compound; space group; case; functional; calculated band gap [eV]; expt.
Li2Te; -; slab model of the (111) surface, around 11 Å in thickness; DFT (LDA); 2.99; -
(11-20) WC-type MoP surface; -; film thickness 8.0 Å; revPBE; 0.00; bulk MoP (P-6m2): band gap 0 eV (a metal, no gap)
MgZn3O4; Cm; -; PBE+D3; 1.34; MgZn3O4 (alloy, P63mc): band gap 3.83 eV (film, optical absorption)
rock-salt YN; Fm-3m; (001) surface, 9.8 Å film; HSE06@PBE; 1.40; bulk YN (Fm-3m): band gap 1.5 eV
(0 1 0) Sb2SSeTe surface; P2_1/m, no. 11; film thickness 4.1 Å; HSEsol; 2.34; -
In2WO6; P4_2/mnm, no. 136; -; DFT (r2SCAN); 2.04; -
(1 1 0) rock-salt LiF surface; -; film thickness 10.1 Å; LDA (VWN); 6.37; bulk LiF (Fm-3m): band gap 13.6 eV (direct, at zone centre)
(1 0 0) AgAuSn surface; I4mm, no. 107; film thickness 3.7 Å; revPBE; 0.00; -
Li2Sr2CTe; Pmn2_1, no. 31; -; DFT-PBEsol; 0.59; -
(11-20) CuInO2 surface; R3m, no. 160; film thickness 3.4 Å; DFT-PBEsol; 0.83; -
Ta2C; -; slab model of the (10-10) surface, around 8 Å in thickness; DFT (LDA); 0.00; -
Bi2Sb2SeTe5; C2/m, no. 12; 2D slab, 1-layer-thick film; PBE+D3(BJ); 0.73; -
WMo2Si6; C222, no. 21; -; HSE06+D3(BJ); 0.41; -
(11-20) YCuOTe surface; P3m1, no. 156; film thickness 8.0 Å; DFT-PBE; 1.70; -
CdHgS2; P3m1, no. 156; -; RPBE; 0.28; -
(1 1 0) antifluorite Mg2Si surface; -; film thickness 9.0 Å; DFT-PBEsol; 0.51; bulk Mg2Si (antifluorite, Fm-3m): band gap 0.77 eV (0 K, indirect)